DFT results

[DFT-PBEsol] Y2GaGe in Amm2, No. 38: E_form = -0.88 eV per atom
[DFT-PBEsol] Zn2SeTe in R-3m: lowest q = 0 optical phonon frequency ν_opt (minus sign if imaginary) = 31.37 1/cm
[PBEsol+D3(BJ)] titanium monoselenide (TiSe) in P63/mmc, No. 194, -0.5% [0001] uniaxial strain: mean atomic volume = 15.8 Å^3/atom [expt.: unstrained TiSe (P63/mmc): volume 17.06 Å³/atom (diffraction)]
[DFT-PBEsol] Ti4NiZn in P4/mmm, No. 123: calculated band gap E_g = 0.00 eV